Calculated properties

CdSeSn$_{2}$Te$_{2}$ (P3m1, No. 156) (using the Sn$_{2}$GeSeTe$_{2}$ cell parameters) was studied in GGA-PBE, where its minimum optical phonon frequency ω$_{min}$ at the Γ point (imaginary modes negative) equals 42.48 cm-1.
CdZr$_{2}$ (I4/mmm, No. 139) was studied in GGA-PBE, where its minimum optical phonon frequency ω$_{min}$ at the Γ point (imaginary modes negative) equals 93.77 cm-1.
As$_{2}$CaPd$_{2}$ (I4/mmm, No. 139) (biaxial ε$_{∥}$ = +3%, (001) plane) was studied in r²SCAN, where its minimum optical phonon frequency ω$_{min}$ at the Γ point (imaginary modes negative) equals -27.86 cm-1.
Within MACE-MPA-0 (machine-learned potential), HfZrO4 (P-4m2) (-1.5% biaxial strain in the (001) plane) is found to have a minimum optical phonon frequency ω$_{min}$ at the Γ point (imaginary modes negative) of 72.55 cm-1.
Within GGA-PBEsol, AsIn$_{4}$P$_{3}$ (Cm, No. 8) is found to have a minimum optical phonon frequency ω$_{min}$ at the Γ point (imaginary modes negative) of 47.08 cm-1.
Bi$_{4}$GeS$_{8}$Sn (C2/m, No. 12) was studied in rVV10, where its minimum optical phonon frequency ω$_{min}$ at the Γ point (imaginary modes negative) equals -58.27 cm-1.
RbKTe3 (Cmc21) was studied in MACE-MPA-0 (machine-learned potential), where its minimum optical phonon frequency ω$_{min}$ at the Γ point (imaginary modes negative) equals 33.46 cm-1.
Within GGA-PBEsol, C$_{3}$HfSi$_{2}$ (P6$_{3}$mc, No. 186) is found to have a minimum optical phonon frequency ω$_{min}$ at the Γ point (imaginary modes negative) of -36.36 cm-1.
Within PET-MAD-S 1.6 (machine-learned potential), an atomically thin sheet of As$_{2}$Se$_{3}$ (uniaxial Δa/a$_{0}$ = +1.6%, with a the shortest lattice vector) (remark: doubtful: it relaxed to a cell whose proportions differ from the given one's by over 8%) is found to have a minimum optical phonon frequency ω$_{min}$ at the Γ point (imaginary modes negative) of 22.90 cm-1.
Al$_{5}$Cu (P$\bar{3}$m1, No. 164) (-1.5% [0001] uniaxial strain) was studied in GGA-PBEsol, where its minimum optical phonon frequency ω$_{min}$ at the Γ point (imaginary modes negative) equals 24.18 cm-1.
Within GGA-PBE, Au$_{2}$PbSb$_{2}$ (Cmcm, No. 63) is found to have a minimum optical phonon frequency ω$_{min}$ at the Γ point (imaginary modes negative) of -37.76 cm-1.
Within EAM (force field), hcp Ti is found to have a minimum optical phonon frequency ω$_{min}$ at the Γ point (imaginary modes negative) of 118.6 cm-1.
CsSe$_{6}$Te$_{2}$ (R$\bar{3}$m, No. 166) was studied in MACE-MPA-0 (machine-learned potential), where its minimum optical phonon frequency ω$_{min}$ at the Γ point (imaginary modes negative) equals -38.01 cm-1.
Within PET-OMat-S (machine-learned potential), MoO$_{8}$P$_{2}$ (Pnnm, No. 58) is found to have a minimum optical phonon frequency ω$_{min}$ at the Γ point (imaginary modes negative) of 62.45 cm-1.
Au$_{2}$Cl$_{3}$Cs (Cmcm, No. 63) was studied in PET-MAD-S 1.6 (machine-learned potential), where its minimum optical phonon frequency ω$_{min}$ at the Γ point (imaginary modes negative) equals -38.19 cm-1.
As$_{2}$BIn (P$\bar{4}$m2, No. 115) (biaxial ε$_{∥}$ = +4.5%, (001) plane) was studied in r²SCAN, where its minimum optical phonon frequency ω$_{min}$ at the Γ point (imaginary modes negative) equals 89.13 cm-1.
Within SevenNet-0 (machine-learned potential), WO3 (P4/nmm) (-1% biaxial strain in the (001) plane) is found to have a minimum optical phonon frequency ω$_{min}$ at the Γ point (imaginary modes negative) of -92.80 cm-1.
wurtzite GaN (P6$_{3}$mc, No. 186) (biaxial ε$_{∥}$ = -3%, (11$\bar{2}$0) plane) was studied in Stillinger-Weber (force field), where its minimum optical phonon frequency ω$_{min}$ at the Γ point (imaginary modes negative) equals 172.9 cm-1.
Within GGA-PBE, cubic K2SnCl6 (Fm-3m) (+2.25% biaxial strain in the (001) plane, other dimensions held) is found to have a minimum optical phonon frequency ω$_{min}$ at the Γ point (imaginary modes negative) of -42.88 cm-1.
An atomically thin sheet of PbTe$_{2}$Zn (-0.5% in-plane biaxial strain) was studied in AM05, where its minimum optical phonon frequency ω$_{min}$ at the Γ point (imaginary modes negative) equals 20.02 cm-1.
Within GGA-PBE, Hg$_{2}$SSe (R3m, No. 160) is found to have a minimum optical phonon frequency ω$_{min}$ at the Γ point (imaginary modes negative) of 21.63 cm-1.
An atomically thin sheet of MoS$_{2}$ (uniaxial strain ε$_{yy}$ = +1%, y in-plane and ⊥ shortest lattice vector) was studied in SevenNet-l3i5 (machine-learned potential), where its minimum optical phonon frequency ω$_{min}$ at the Γ point (imaginary modes negative) equals 244.6 cm-1.
Within GGA-PBE, O$_{2}$Ti (anatase) (8 GPa) is found to have a minimum optical phonon frequency ω$_{min}$ at the Γ point (imaginary modes negative) of 143.5 cm-1, a mean high-frequency relative permittivity of 6.680, a zero-frequency electronic refractive index (directional average) of 2.585 and a Δn (n$_{e}$ − n$_{o}$) of -0.125. When O2Ti (anatase, I41/amd) at ambient pressure is measured, the electronic permittivity is 6.25 (single crystal, from square of refractive index), the refractive index is 2.55 (visible) and the size of the birefringence is 0.073 (at 589 nm, uniaxial negative).
Cd$_{2}$GeO$_{6}$Si (R3, No. 146) was studied in r²SCAN, where its minimum optical phonon frequency ω$_{min}$ at the Γ point (imaginary modes negative) equals 117.8 cm-1, its mean high-frequency relative permittivity equals 3.991, its zero-frequency electronic refractive index (directional average) equals 1.998 and its Δn (n$_{e}$ − n$_{o}$) equals 0.048.
AlGaN$_{2}$ (R3m, No. 160) (biaxial ε$_{∥}$ = +1%, (11$\bar{2}$0) plane) was studied in GGA-PBEsol, where its minimum optical phonon frequency ω$_{min}$ at the Γ point (imaginary modes negative) equals 175.8 cm-1.
cubic NaO$_{3}$Ta (Pm$\bar{3}$m, No. 221) (+3% [001] uniaxial strain) was studied in GGA-PBE, where its minimum optical phonon frequency ω$_{min}$ at the Γ point (imaginary modes negative) equals -201.2 cm-1.
GeSi$_{2}$ (C2/m, No. 12) (biaxial ε$_{∥}$ = +3%, (001) plane) was studied in PET-MAD-S 1.6 (machine-learned potential), where its minimum optical phonon frequency ω$_{min}$ at the Γ point (imaginary modes negative) equals 115.3 cm-1.
hexagonal Br$_{3}$CdCs (+2% [11$\bar{2}$0] uniaxial strain, lateral dimensions fixed) was studied in GGA-PBE, where its minimum optical phonon frequency ω$_{min}$ at the Γ point (imaginary modes negative) equals 11.72 cm-1, its mean high-frequency relative permittivity equals 3.213 and its zero-frequency electronic refractive index (directional average) equals 1.793. Experiment gives unstrained Br3CdCs (P63/mmc) a refractive index of 1.76 (at 1000 nm, quoted in a review table).
Within MACE-MPA-0+D3(BJ) (machine-learned potential), BaO$_{2}$STi (P4/mmm, No. 123) is found to have a minimum optical phonon frequency ω$_{min}$ at the Γ point (imaginary modes negative) of -339.4 cm-1.
GeSi$_{7}$ (Pm, No. 6) (+1.2% [001] uniaxial strain) was studied in PET-MAD-S 1.6 (machine-learned potential), where its minimum optical phonon frequency ω$_{min}$ at the Γ point (imaginary modes negative) equals 96.82 cm-1.
Within MACE-MPA-0 (machine-learned potential), NbRuSb (F$\bar{4}$3m, No. 216) (using the NbCoSb cell parameters) is found to have a minimum optical phonon frequency ω$_{min}$ at the Γ point (imaginary modes negative) of 238.4 cm-1.
Within GGA-PBE, AlGa$_{3}$N$_{4}$ (P$\bar{4}$3m, No. 215) (+1% [111] uniaxial strain) is found to have a minimum optical phonon frequency ω$_{min}$ at the Γ point (imaginary modes negative) of 185.4 cm-1, a mean high-frequency relative permittivity of 5.643, a zero-frequency electronic refractive index (directional average) of 2.375 and a Δn (n$_{e}$ − n$_{o}$) of 0.017.